We ran HSE12 on Hf2SnSe6 in P-31m and found that its calculated lowest direct bandgap is 1.450 eV. We ran HSE06@PBE on a (001) film of PbCl2 (about 9 Å thick) and found that its calculated lowest direct bandgap is 4.788 eV. In experiments on In0.8Ga0.2N (alloy, P63mc), the band gap is 0.98 eV (film, 10 K, photoluminescence). When orthorhombic ordered In0.8Ga0.2N in Imm2 is calculated with r2SCAN+SOC (remark: doubtful: the gap is so narrow that the bands may be crossed or inverted), the calculated lowest direct bandgap is 0.123 eV. We ran HSE on a (010) slab of monoclinic InAl3AsSb3 in Cm (film 6.5 angstroms in thickness) and found that its calculated lowest direct bandgap is 0.760 eV. When a sheet of Ga4TeSeS2 in Pm (2 layers) is calculated with r2SCAN+D3(BJ), the calculated lowest direct bandgap is 1.684 eV. We ran HSE on rhombohedral Cd4HgS2Se3 in R3m and found that its calculated lowest direct bandgap is 0.980 eV. When tetragonal MgCu2GeSe4 in I-42m is calculated with r2SCAN+D3(BJ), the calculated lowest direct bandgap is 0.529 eV. When a (11-20) slab of rhombohedral ZnSnSbBi in R3m (film 4.5 angstroms in thickness) is calculated with HSE, the calculated lowest direct bandgap is 1.212 eV. We ran r²SCAN on the (010) surface of Al5NP3As in Imm2 (7.5 Å film) and found that its calculated lowest direct bandgap is 1.430 eV. We ran r²SCAN on a 2D form of orthorhombic ordered W0.5Mo0.5Te2 in Cmm2 (number of layers: 3) and found that its calculated lowest direct bandgap is 1.144 eV. When Cd5SeTe4 (alloy, F-43m) is measured, the band gap is 1.43 eV (photoluminescence). We ran HSE on Cd5SeTe4 in Imm2 and found that its calculated lowest direct bandgap is 1.359 eV. When bulk CsPbCl2Br (alloy, Pnma) is measured, the band gap is 2.88 eV. When a (101) slab of tetragonal CsPbCl2Br in P4/mbm (film 9.4 angstroms in thickness) is calculated with N12-SX, the calculated lowest direct bandgap is 4.097 eV. In experiments on bulk Ba2CaWO6 (I4/m), the optical gap is 3.6 eV (at room temperature, from the onset of optical absorption). We ran HSE on the (110) surface of Ba2CaWO6 in Fm-3m (8.9 Å film) and found that its calculated lowest direct bandgap is 3.748 eV. When a (010) slab of orthorhombic ordered Cd0.5Hg0.5S in Pmc21 (film 21.5 angstroms in thickness) is calculated with PBEsol+D3(BJ), the calculated lowest direct bandgap is 0.594 eV. When the (010) surface of BeZnSe2 in Pmc21 (13.2 Å film) is calculated with r2SCAN+D3(BJ), the calculated lowest direct bandgap is 2.998 eV. We ran HSE on rhombohedral BiAsSe3 in R3m and found that its calculated lowest direct bandgap is 0.753 eV.